α-CaF2 (-1% equibiaxial strain in (111)) was studied in DFT (LDA), where its theoretical smallest direct gap equals 7.700 eV. As measured, unstrained CaF2 (Fm-3m) has a smallest direct gap of 12.1 eV (far-UV reflectance). Within PBE0@PBE, rock-salt ZnO (uniaxial strain ε = +2% along [110]) is found to have a theoretical smallest direct gap of 4.284 eV. When unstrained ZnO (P63mc) is measured, the band gap is 3.2 eV (300 K). Within DFT (PBE), tetragonal Ru2IrNi2Al5 (No. 99) (+2.25% (001) biaxial strain, out-of-plane dimension fixed) is found to have a density of electronic states g(E) within roughly 0.2 eV on either side of the Fermi level of 0.459 states/eV per atom. Within DFT (PBEsol), CuAu-ordered In0.5Ga0.5P (uniaxial strain ε = -0.75% along [110]) is found to have an average Poisson strain of 0.254 %. Within PET-MAD-S 1.6+D3(BJ) (machine-learned potential), rhombohedral BiInSe2Te (No. 160) (remark: without LO-TO splitting) is found to have a highest-frequency Γ mode without LO–TO splitting of 179 cm⁻¹. rhombohedral Co3NiGe4 (No. 146) (constrained to the Co3NiSi4 lattice) was studied in DFT (PBE), where its density of electronic states g(E) within roughly 0.2 eV on either side of the Fermi level equals 0.386 states/eV per atom. Within PBE+D4, orthorhombic InGaAl3P5 (No. 44) (+2.4% equibiaxial strain in (010)) is found to have a m_e* of 0.37 m0. Within revPBE, ZnAl2O4 spinel (+1.5% equibiaxial strain in (001)) is found to have a hole conductivity effective mass (directional harmonic mean) of 0.896 m0, an E_strain of 3.265 meV per atom and an average in-plane stress (tensile positive) of 3.466 GPa. Within GW (G0W0@PBE), InAlO3 (R32) is found to have a theoretical smallest direct gap of 4.618 eV. Within hybrid DFT (HSE06), a two-dimensional crystal of SnBi2Se2Te2 is found to have a theoretical smallest direct gap of 0.699 eV. monoclinic CdMnTe2 (No. 8) (uniaxial strain ε = +1.5% along [100]) was studied in SevenNet-l3i5 (machine-learned potential), where its E_strain equals 0.729 meV per atom and its uniaxial tensile stress (negative in compression) equals 0.466 GPa. trigonal Al3P2As (No. 156) was studied in DFT (PBEsol), where its hole conductivity effective mass (directional harmonic mean) equals 0.297 m0. Within vdW-DF-cx, hexagonal Cr3Fe3Sn2 (No. 187) (uniaxial strain ε = +1% along [0001]) is found to have a magnetization M of 0.88 μB per atom. Within DFT (PBE), YInSi2O7 (C2) (remark: doubtful: it includes the strain energy of another functional's geometry) is found to have an enthalpy of formation of -2.67 eV atom⁻¹. Cs2Au2Br5Cl (Fmm2) (-1.5% biaxial strain in the (001) plane) was studied in PET-OMat-S (machine-learned potential), where its E_strain equals 1.222 meV per atom and its average in-plane stress (tensile positive) equals -0.378 GPa. A sheet of NbO2 (-1.6% uniaxial strain along a shortest lattice vector) was studied in DFT (r2SCAN) (remark: doubtful: the cells may differ in a second way, such as a distortion that only some of them made, so their differences needn't come from the stated change), where its electron work function equals 7.07 eV. trigonal Cu2ScAlO4 (No. 164) was studied in DFT (PBE), where its m_e* equals 0.59 m0. tetragonal Gd2AuSn4 (No. 115) (uniaxial strain ε = -2.4% along [100]) was studied in DFT (PBEsol), where its V/N equals 25.3 Å^3/atom. Within PBE+D3(BJ), tetragonal B2AsSb (No. 115) is found to have a V/N of 15.7 Å^3/atom. half-Heusler NbCoSb (No. 216) was studied in MACE-MPA-0 (machine-learned potential) (remark: without LO-TO splitting), where its highest-frequency Γ mode without LO–TO splitting equals 212 cm⁻¹. trigonal CaTiO2Te (No. 156) was studied in MACE-MPA-0 (machine-learned potential), where its lowest zone-center optical phonon frequency (negative if imaginary) equals 106.5 cm⁻¹. Within DFT (LDA), cubic RbBi2 (No. 227) is found to have a V/N of 35.3 Å^3/atom. Within PBE+D3(BJ), cubic In2Ge2O7 (No. 227) (+3.6% equibiaxial strain in (001)) is found to have a theoretical E_g of 0.64 eV. When unstrained In2Ge2O7 (C2/m) is measured, the band gap is 4.43 eV. Within LAK, rhombohedral ordered Sc0.75In0.25N (No. 166) (-3% equibiaxial strain in (0001)) is found to have a theoretical smallest direct gap of 2.013 eV.